crystal  symmetry  case  theory  volume [A^3/atom]  expt.
In₂Hf₂O₇  C2/m  -  GGA-PBEsol  14.9  -
RuPSe  P2₁/c  at a pressure of 6 GPa  r2SCAN meta-GGA  15.9  -
Cs2KAl3Bi3H3  R3  -  GGA-PBEsol  28.2  -
Hf₂V₃Pt  R3̄m  -  r2SCAN meta-GGA  16.3  -
Cs₂SeF₂Br₃Cl  Fmm2  -  GGA-PBEsol  30.9  -
CdWN₂  P6₃/mmc  -  GAM  12.2  -
AgGaTe₂  P4̄m2  -  r2SCAN meta-GGA  30.7  AgGaTe2 (I-42d): volume = 29.51 Å³/atom (diffraction)
HfTi₂V₆Mn₃  Immm  (001)-plane biaxial strain: -2.4%  GGA-PBEsol  12.9  -
SnPb₃Se₂Te₂  Fmm2  -  rMS-RPBEl  32.6  -
NaBiS₂  R3̄m  -  PET-OMat-S (machine-learned potential)  24.4  -
MnVCo₆Ga₄  C2/m  -  GGA-PBEsol  11.4  -
Ca4N2HI  R-3m  -  DFT-LDA  18.2  -
KMgCuS₂  P2/c  -  HSE06 hybrid DFT  24.3  -
Ti2VSi2  P4/mbm  +1% uniaxial strain along [110]  BEEF-vdW  14.6  -
CuIn2SnBi  P3m1  -  GGA-PBEsol  25.0  -
CdZn2As2  R-3m  -  r2SCAN+rVV10  21.3  -